DFT results

1. half-Heusler GeIrTa: rSCAN volume 17.8 Å³ per atom
2. AlCaGa2Zn (space group I-4m2, #119): HISS elastic constant C33 171.9 GPa, elastic constant C44 61.60 GPa, Poisson's ratio (Hill average) 0.166, longitudinal speed of sound in a polycrystal 5.523 km/s, transverse speed of sound in a polycrystal 3.496 km/s, elastic Debye temperature 426.7 K
3. BaBi (space group P-6m2, #187): PET-OMAD-S (machine-learned potential) (remark: without LO-TO splitting) top optical phonon 97 cm⁻¹
4. AlAu2BaGa (space group I-4m2, #119): r2SCAN meta-GGA energy of formation -0.63 eV per atom
5. GaY (space group Cmcm, #63): DFT (PBEsol) density 5.687 g/cm³, mean distance to the nearest neighbour 2.800 Å, lattice constant a 4.280 Å, lattice constant b 10.79 Å, lattice constant c 4.013 Å, mean distance from the Ga site to its 2 nearest neighbours 2.585 Å [measured: a = 4.302, b = 10.86, c = 4.073 Å (on the paper's own axes)]
6. Cu4MgTi (space group Cmmm, #65): r2SCAN meta-GGA lowest optical phonon at the zone centre (negative if imaginary) 27.83 cm⁻¹
7. FeO2 (space group P4_2nm, #102), uniaxially strained by +1.6% along [100]: HSE06 hybrid DFT largest spin moment on one atom 1.881 μB
8. HfS2Te2W (space group P3m1, #156): LDA (VWN) density of states within about 0.2 eV of the Fermi level 0.397 states/eV per atom
9. ordered Zr0.5Hf0.5Ir3 (space group P4/mmm, #123): PET-MAD-S 1.6 (machine-learned potential) bulk modulus 245 GPa
10. NbNi2Si2 (space group I4/mmm): HISS (remark: without LO-TO splitting) top optical phonon 564 cm⁻¹
11. PbSiSnSr2 (space group Pm, #6), -1.2% biaxial strain parallel to (010): r2SCAN+SOC volume 30.6 Å³ per atom
12. LaPdPt2Si2 (space group P-3m1, #164): MACE-MPA-0 (machine-learned potential) elastic constant C44 45.60 GPa, Poisson's ratio (Hill average) 0.365, longitudinal speed of sound in a polycrystal 4.163 km/s, transverse speed of sound in a polycrystal 1.917 km/s, elastic Debye temperature 244.6 K
13. ordered ZrPtSTe1.5Se1.5 (space group Cm, #8): HSE06+D3(BJ) density of states within about 0.4 eV of the Fermi level 0.133 states/eV per atom
14. AlAsB2P2 (space group I-4m2, #119), +2% biaxial strain parallel to (001): GW (G0W0@r2SCAN) calculated band gap 1.48 eV
15. ordered In0.25Ga0.25Al0.5N (space group I-42m, #121), -1.2% biaxial strain parallel to (001): PET-OMat-S (machine-learned potential) energy relative to the unstrained cell 2.564 meV/atom, mean in-plane stress, positive in tension -2.888 GPa
16. AuRh (space group I4_1/amd, #141): HSE06 hybrid DFT (remark: without LO-TO splitting) top optical phonon 189 cm⁻¹